Computed values

Task: estimate the PET-OMat-S+D3(BJ) (machine-learned potential) result for AlN3ScY (No. 156).
Answer: volume per atom 11.2 Å³ per atom

Q: What does r²SCAN give for AlB2-type B2Hf (-2.4% uniaxial strain parallel to [0001])?
A: The volume per atom is 9.7 Å³ per atom.
Experimentally, unstrained B2Hf (P6/mmm) has a volume of 9.90 Å³/atom (diffraction).

Task: estimate the PET-OMAD-S (machine-learned potential) result for HfNb3C4 (Pm-3m).
Answer: volume per atom 11.3 Å³ per atom

Q: What does GGA-PBEsol give for L21 Cu2InSc?
A: The volume per atom is 15.8 Å³ per atom.
Measurements on it find a volume of 16.09 Å³/atom (diffraction).

Q: What does r²SCAN give for Si3Sn (No. 115)?
A: The volume per atom is 23.4 Å³ per atom.

Task: estimate the SCAN result for Co2ScSi2 (No. 139).
Answer: volume per atom 13.2 Å³ per atom

Q: What does GGA-PBE give for CTiW (No. 156)?
A: The volume per atom is 12.6 Å³ per atom.

Task: estimate the LDA result for NiSi3P4 (I-42m) (+1% biaxial strain in the (001) plane).
Answer: volume per atom 17.1 Å³ per atom
In experiments on unstrained NiSi3P4 (I-42m), the volume is 17.22 Å³/atom (diffraction).